With rVV10, we obtain for tetragonal NiMgS2 in P-4m2, no. 115 an average volume per atom of 19.2 Å³/atom. With PET-OMat-S (machine-learned potential), we obtain for monoclinic Na4H2O2BrCl in Pm, no. 6 ([010] axis strained uniaxially by -2%) an average volume per atom of 16.6 Å³/atom. As measured, BaSi2 (P6/mmm) has a volume of 26.87 Å³/atom (diffraction). With HSE06 hybrid DFT, we obtain for BaSi2 in P6/mmm an average volume per atom of 24.7 Å³/atom. With r2SCAN meta-GGA, we obtain for monoclinic Sc3Co6CdIn2 in C2/m, no. 12 an average volume per atom of 14.6 Å³/atom. Calculations on hexagonal CsScTe2 in P63/mmc, no. 194 with MACE-MPA-0 (machine-learned potential) yield an average volume per atom of 36.6 Å³/atom. With TM, we obtain for trigonal Co2Ga2Ge in P-3m1, no. 164 (remark: doubtful: the cell isn't fully relaxed) an average volume per atom of 13.2 Å³/atom. Calculations on K2NaLiSSe in Pmm2 (-1% biaxial strain in the (100) plane) with PET-MAD-S 1.6+D3(BJ) (machine-learned potential) yield an average volume per atom of 24.1 Å³/atom. Calculations on TaTiMo2 in Cmmm with optPBE-vdW yield an average volume per atom of 16.6 Å³/atom. Calculations on CaGeF6 in R-3 with SevenNet-0 (machine-learned potential) yield an average volume per atom of 15.6 Å³/atom. With DFT-LDA, we obtain for SnTi2Se6 in C2/m an average volume per atom of 22.3 Å³/atom. With r2SCAN+rVV10, we obtain for trigonal Li2SiF6 in P-31m, no. 162 an average volume per atom of 8.9 Å³/atom. In experiments on SrAg2Ge2 (I4/mmm), the volume is 21.49 Å³/atom (diffraction). With GGA-PBEsol, we obtain for tetragonal SrAg2Ge2 in I4/mmm, no. 139 an average volume per atom of 20.8 Å³/atom. In experiments on unstrained Ti2Sn (P63/mmc), the volume is 17.81 Å³/atom (diffraction). Calculations on hexagonal Ti2Sn in P63/mmc, no. 194 (+3% equibiaxial strain in (0001)) with HSE06 hybrid DFT yield an average volume per atom of 18.8 Å³/atom. Calculations on V2Sn in I4/mmm with MACE-MPA-0 (machine-learned potential) yield an average volume per atom of 16.0 Å³/atom. With DFT-LDA, we obtain for Ba2SrPbSe4 in P2/m (+1.5% biaxial strain in the (001) plane) an average volume per atom of 31.8 Å³/atom. With SevenNet-l3i5 (machine-learned potential), we obtain for trigonal Sr3OTe2 in P-3m1, no. 164 an average volume per atom of 30.5 Å³/atom. In experiments on W (Pm-3n), the volume is 16.42 Å³/atom (diffraction). With PET-OMAD-S (machine-learned potential), we obtain for W in Pm-3n an average volume per atom of 15.9 Å³/atom. With SCAN, we obtain for GaB3As3P in P3m1 an average volume per atom of 15.1 Å³/atom. Calculations on Fe2Mn2Al in R-3m with r2SCAN meta-GGA yield an average volume per atom of 13.1 Å³/atom. With r2SCAN meta-GGA, we obtain for tetragonal Sr5LaMg2Ag4 in I4/mmm, no. 139 an average volume per atom of 31.4 Å³/atom. Calculations on ZrS2 in Fd-3m with r2SCAN meta-GGA yield an average volume per atom of 23.9 Å³/atom. With WC, we obtain for cubic AuAgCuZn in F-43m, no. 216 an average volume per atom of 14.6 Å³/atom. Calculations on NiC2N2Se2 in C2/m with rVV10 yield an average volume per atom of 17.7 Å³/atom. Calculations on tetragonal NaInSi in P4/nmm, no. 129 with WC yield an average volume per atom of 24.6 Å³/atom.